Computed values

gold(I) bromide (AuBr), 2D form, +6% uniaxial strain in its plane, at right angles to a shortest lattice vector, other dimensions held by GGA-PBEsol → E_vac − E_VBM 5.34 eV
titanium trialuminide (TiAl₃) [#65] by optB88-vdW → D(E) averaged from about 0.2 eV below to about 0.2 eV above EF 0.562 states/eV per atom, ⟨vF⟩ 4.575 10⁵ m/s
cubic lanthanum chromite by GGA-PBEsol (remark: not the ground state) → largest single-site spin moment (m_max) 2.515 μ_B [experiment: LaCrO3 (Pnma): ordered moment 2.8 μB (powder, for Cr, neutron diffraction)]
intermetallic Cu₅NiSn₂ [#25], +2.4% uniaxial strain along [001] by LDA (remark: doubtful) → E_strain 1.792 meV atom⁻¹
silica (SiO₂) [#70] by PBE0 → calculated Eg^dir 8.270 eV [experiment: SiO2 (P42/mnm): optical gap 8.75 eV (single crystal, 290 K, optical absorption threshold)]
W3Mo [P2/m], +0.75% uniaxial strain along [100] by SevenNet-l3i5 (machine-learned potential) → V/N 16.2 Å3/atom
SiCO₄ [#4] by GGA-PBEsol → lowest zone-centre optic mode frequency (negative when imaginary) 130.8 cm^-1, average electronic part of the relative permittivity 2.890
hafnium zirconium nitride Hf₂Zr₅N₇ [#12], +2.4% biaxial strain in the (010) plane by GGA-PBE → calculated Eg 0.00 eV
vanadium tantalum oxide VTaO₄ [#119], spins ferromagnetic by GGA-PBEsol → V/N 12.1 Å3/atom
In₄As₃Sb [#38] by GGA-PBEsol → ρ_calc 5.608 g/cm³, ⟨dNN⟩ 2.660 Å
cesium nickel chloride (CsNiCl₃) [#194] by vdW-DF-cx → V/N 25.6 Å3/atom [experiment: volume 25.93 Å³/atom (100 K, diffraction)]
LuPO4 [I41/amd], on the lattice of LaPO4 by GGA-PBE → calculated Eg^dir 4.423 eV
intermetallic Cu₂CdSn [#187], -1.2% biaxial strain in the (11-20) plane by GGA-PBEsol → D(E) averaged from about 0.2 eV below to about 0.2 eV above EF 0.433 states/eV per atom, ⟨vF⟩ 9.930 10⁵ m/s, half-trace of the in-plane stress tensor (compression negative) -0.849 GPa
sodium cadmium arsenide NaCd₄As₃ [#166] by r²SCAN → ΔHf -0.32 eV atom⁻¹
cristobalite-like boron phosphate, +1% uniaxial strain along [100] by PBE+D3(BJ) → E_strain 0.116 meV atom⁻¹, axial stress under uniaxial loading (tensile positive) 1.112 GPa
hexagonal nickel selenide by BLYP → V/N 16.7 Å3/atom [experiment: volume 15.51 Å³/atom (diffraction)]